Formula & Space group & Case & experimental value & Functional & Result \\
\hline
(110)-oriented CaLa$_2$SnN surface & P4/mmm, tetragonal & - & - & r2SCAN & work function 2.31 eV \\
Ti$_3$Nb$_2$MoB$_4$ & Amm2, orthorhombic & - & - & r2SCAN & bulk modulus 227 GPa \\
cubic perovskite SrVO$_3$ & - & - & volume = 11.32 Å³/atom (diffraction) & r2SCAN+U & volume 11.4 Å³ per atom \\
Ba$_4$OCl$_6$ (barium oxychloride) & P6$_3$mc, hexagonal & - & - & diffusion Monte Carlo on cohesion (with LDA's fixed nodes) & cohesive energy by diffusion Monte Carlo 4.64 eV per atom \\
TlPaO3 & Fd-3m & - & - & r2SCAN & shear modulus 43 GPa; Young's modulus 111 GPa \\
K3YSb2O6 & P-3m1 & - & - & r2SCAN & volume 18.7 Å³ per atom \\
CsNiInF$_6$ & Imma, orthorhombic & - & - & r2SCAN+U & computed least direct gap 3.87 eV \\
Fe$_6$Ga$_2$Al & C2/m, monoclinic & double counting: fixed, bands: r2scan, kelvin: 600 & - & r2SCAN+DMFT at 600 K with a fixed double counting, paramagnetic & paramagnet's gap by DMFT 0.0 eV; lasting local moment by DMFT 1.88 μB; largest instantaneous local moment along one axis by DMFT 2.36 μB \\